| Crystal | Symmetry | Theory | Cell volume per atom [Å^3/atom] | measured |
|---|---|---|---|---|
| Np6O18Tl | No. 1 | r2SCAN+U | 18.2 | - |
| LaNi2Al5 | Immm | r²SCAN | 17.0 | - |
| LaO28W9 | No. 183 | r2SCAN+U | 14.8 | - |
| Ga3Ni7 | No. 12 | r²SCAN | 11.2 | - |
| FrTe2Tl | No. 140 | r2SCAN+rVV10 | 41.0 | - |
| GaMn2Nb | No. 123 | r²SCAN | 15.2 | - |
| Ba3Ca5Sr4 | No. 2 | r²SCAN | 53.9 | - |
| Ga4Sr3 | No. 63 | r²SCAN | 27.4 | - |
| Ga4InPt3Sr2 | No. 115 | r²SCAN | 20.6 | - |
| Pd3Se4 | No. 166 | r2SCAN+rVV10 | 19.5 | - |
| CuLa2MnO8Sr2 | No. 12 | r2SCAN+U | 13.3 | - |
| RbCdRhCl6 | P312 | r2SCAN+rVV10 | 28.8 | - |
| cesium tetrabromoaluminate | No. 62 | r2SCAN+rVV10 | 36.5 | volume 38.05 Å³/atom (293 K, diffraction) |
| K2NiTe2 | No. 71 | r2SCAN+rVV10 | 30.5 | - |
| Nb2Se6W | No. 12 | r2SCAN+rVV10 | 22.0 | - |
| Br3RbSr | No. 148 | r2SCAN+rVV10 | 40.6 | - |
| C6H8N2S4 | No. 14 | r2SCAN+rVV10 | 11.4 | volume 12.12 Å³/atom (293 K, diffraction) |
| Ir4KO8 | No. 87 | r²SCAN | 12.2 | volume 12.23 Å³/atom (110 K, diffraction) |
| Nb4Sn2C | Pbam | r²SCAN | 17.8 | - |
| C8H8OS2 | No. 4 | r2SCAN+rVV10 | 10.2 | volume 10.84 Å³/atom (300 K, diffraction) |
| GaHfNiPd | No. 216 | r²SCAN | 15.0 | - |
| YHPo | P-6m2 | r²SCAN | 20.9 | - |
| Ag6SeSCl2 | P1 | r²SCAN | 21.5 | - |
| CuNaTe3Zr | No. 62 | r2SCAN+rVV10 | 26.9 | - |